r2SCAN+U gives La<sub>3</sub>Mn<sub>2</sub>As<sub>2</sub>F<sub>7</sub> (Imm2) a magnetic moment of 0.0 μB/atom.
r2SCAN+U+rVV10 predicts that BeMnCl<sub>4</sub> (I-4) has a magnetic moment of 0.0 μB/atom.
DFT-r2SCAN predicts that La<sub>2</sub>PoI<sub>4</sub> (C2/m) has an average volume per atom of 40 Å³ per atom.
DFT (LDA) predicts that K<sub>5</sub>As<sub>2</sub>O<sub>4</sub>(N<sub>3</sub>)<sub>3</sub> (P1) has an E<sub>form</sub> of -0.9 eV atom⁻¹.
DFT-r2SCAN predicts that monoclinic Li<sub>3</sub>InCl<sub>6</sub> has a magnetic moment of 0.0 μB/atom.
DFT-PBE predicts that RbGd<sub>2</sub>AsS<sub>2</sub> (P-3m1) has a magnetic moment of 0.0 μB/atom.
DFT-r2SCAN predicts that V<sub>6</sub>PtAu (Pm-3) has a shear modulus of elasticity of 100 GPa and a Young's modulus of 253 GPa.
DFT-r2SCAN gives LiLuMo<sub>2</sub>O<sub>8</sub> (I-4) an E<sub>form</sub> of -2.6 eV atom⁻¹.
r2SCAN+rVV10 gives NbHS<sub>2</sub> (P6<sub>3</sub>/mmc) a magnetic moment of 0.0 μB/atom.
G0W0 with the Bethe-Salpeter equation (from r2SCAN) gives Cs<sub>5</sub>NaSe<sub>3</sub> (Amm2) a theoretical optical band gap (G0W0-BSE) of 3.37 eV, a lowest G₀W₀-BSE excitation energy at Q = 0 of 3.37 eV and a theoretical exciton binding energy E<sub>b</sub> accounted for in the optical band gap of 0.31 eV.
DFT-PBE predicts that LiYNi2P2 (P-3m1) has a density of 5.43 g/cc, a formation energy ΔE<sub>cp</sub> relative to the most competing phases of 4 meV/atom, a cohesive energy of 4.69 eV atom⁻¹ and a D(E<sub>F</sub>) of 0.54 per eV per atom.
DFT-HSE06 gives BaCd2P2 (P63/mmc) a theoretical E<sub>gap</sub> of 1.1 eV. Measurements on BaCd2P2 (P-3m1) find a band gap of 1.51 eV (extrapolated with Varshni's formula, for 0 K, by photoluminescence).